DFT results

Crystal & Symmetry & Case & Theory & Remark & Result & experiment \\
\hline
antifluorite Li2Se & No. 225 & - & SCAN & - & volume per atom 18.0 Å³ per atom & volume 18.05 Å³/atom (diffraction) \\
monoclinic Ga2AlAs3 & No. 6 & neutral As monovacancy (site 5 of 6), 24-atom supercell, referenced to the pure elements & PBE & - & E_f 2.86 eV & - \\
rhombohedral CuAlAsI & No. 160 & 2D sheet, 4-layer & PBE+D3(BJ) & - & electronic DOS in a window of about ±0.2 eV centered on the Fermi energy 0.369 states/eV per atom & - \\
monoclinic ordered Ga0.75Al0.25P0.5As0.5 & No. 8 & (010) face, 6.0 Å thick film & PBE & - & ionization potential (IP) 5.28 eV & - \\
trigonal YSc3In4Al4N12 & No. 156 & - & r²SCAN & - & volume per atom 11.0 Å³ per atom & - \\
hexagonal WC & No. 187 & - & PET-MAD-S 1.6 (machine-learned potential) & - & volume per atom 10.5 Å³ per atom & volume 10.38 Å³/atom (diffraction) \\
trigonal WCrPN & No. 156 & - & r²SCAN & doubtful & calculated bandgap energy 0.00 eV & - \\
tetragonal Li4NH & No. 88 & (110) face, 6.8 Å thick film & LAK & - & ionization potential (IP) 3.44 eV & - \\
rhombohedral B2CTe & No. 160 & 2D sheet, 4-layer & rev-vdW-DF2 & - & mean nearest-neighbor separation 1.794 Å; thickness between the outermost atoms 21.41 Å; average layer-to-layer distance 6.112 Å & - \\
C16 Zr2Ni & I4/mcm & - & MACE-MPA-0 (machine-learned potential) & - & volume per atom 18.7 Å³ per atom & volume 18.47 Å³/atom (diffraction) \\
orthorhombic AlTaO4 & No. 65 & substitutional Ti on the Ta site, 1/4 substitution & PBEsol & - & ΔE_sub 1.33 eV & - \\
orthorhombic ordered Hf0.5Zr0.5O2 & No. 59 & (010) face, 8.9 Å thick film & PBE & doubtful: it includes the strain energy of another functional's geometry & specific surface energy 1.37 J/m² & - \\
wurtzite BeSe & - & (11-20) face, 7.3 Å thick film & LDA & - & calculated bandgap energy 3.09 eV & bulk BeSe (F-43m): band gap 4.2 eV \\
BiTeCl & P63mc & under +4.5% of biaxial strain in the (0001) plane (on the ordered crystal's own axes) & HSE06 & - & calculated widest band gap in the vicinity of the Fermi level 1.363 eV; calculated occupied-unoccupied gap 1.363 eV & unstrained BiTeCl (polar hexagonal layered, P63mc): band gap 0.7 eV (optical spectroscopy) \\
rhombohedral ordered Cd0.4Zn0.6S0.6Te0.4 & No. 160 & substitutional Sb on the Te site (site 2 of 2), 1/8 substitution & r²SCAN & doubtful: the moment doesn't fit the electron count, so bands are partly filled on this k-mesh & net spin magnetisation per cell 0.556 μ_B; maximum spin magnetic moment on a single atom 0.103 μ_B & - \\
rhombohedral ordered InGa0.5Al0.5O3 & No. 148 & - & SevenNet-0+D3(BJ) (machine-learned potential) & - & lowest q = 0 optical phonon frequency ν_opt (minus sign if imaginary) 93.18 cm-1 & - \\
hexagonal Rh3Al & No. 194 & neutral Rh monovacancy, 24-atom host supercell & WC & - & electronic DOS in a window of about ±0.4 eV centered on the Fermi energy 1.045 states/eV per atom & - \\
rhombohedral ScSbSeTe2 & No. 160 & - & PBE+D3(BJ) & doubtful & electronic DOS in a window of about ±0.4 eV centered on the Fermi energy 0.061 states/eV per atom & - \\
SiHfO4 & P4/nbm & (100) surface, 7.5 Å film & revPBE & - & conduction band minimum below the vacuum level 3.21 eV & - \\
tetragonal Li2AlBS4 & No. 82 & - & PET-OMAD-S (machine-learned potential) & - & B0 56 GPa & - \\
TiO2(B) & No. 12 & (100) face, 5.9 Å thick film & PBE & - & mean nearest-neighbor separation 1.849 Å; geometric slab thickness excluding atomic radii 4.095 Å; minimum distance between any two atoms 1.798 Å & - \\
SnTeSe & - & 2D sheet & r²SCAN & doubtful & ionization potential (IP) 5.83 eV & - \\
monoclinic SnPb2CGe2 & No. 5 & - & r²SCAN+D3(BJ) & - & calculated bandgap energy 0.00 eV & - \\
rhombohedral ordered In0.5Ga0.5S0.5Se0.5 & No. 160 & - & LDA & - & volume per atom 24.2 Å³ per atom & - \\
PtPdSe2S2 & P21/c & neutral Se-on-Pd antisite, 24-atom cell & PBE & - & calculated occupied-unoccupied gap 0.164 eV & - \\
rhombohedral La2SbBi & No. 166 & - & PET-OMat-S (machine-learned potential) & - & stiffness matrix element C44 38.36 GPa; polycrystalline Poisson's ratio ν (Hill average) 0.281; longitudinal wave velocity of the polycrystalline aggregate 3.379 km s⁻¹; transverse sound velocity vt of the polycrystalline aggregate 1.863 km s⁻¹; Debye temperature (elastic) 187.2 K & - \\
hexagonal Cu3Ga & No. 194 & (0001) face, 8.5 Å thick film & r²SCAN & doubtful: it includes the strain energy of another functional's geometry & specific surface energy 1.34 J/m² & - \\
Heusler LaCu2In & - & (110) face, 7.2 Å thick film & r²SCAN & - & E_vac − EF 3.20 eV & - \\
monoclinic GeSi2O6 & No. 5 & neutral Si monovacancy, 36-atom supercell, referenced to the pure elements & PBE & doubtful & E_f 15.36 eV & - \\
anhydrite (CaSO4) & Cmcm & (100) surface, 7.0 Å film & r²SCAN & - & mean nearest-neighbor separation 1.619 Å; geometric slab thickness excluding atomic radii 5.820 Å; minimum distance between any two atoms 1.451 Å & - \\
tetragonal BiOI & No. 129 & - & r²SCAN+D3(BJ) & - & volume per atom 24.6 Å³ per atom & volume 24.34 Å³/atom (295 K, diffraction) \\
monoclinic ordered Sn0.5Ge0.5SSe & No. 8 & - & HSE06@PBE & - & calculated Eg^dir 0.932 eV & - \\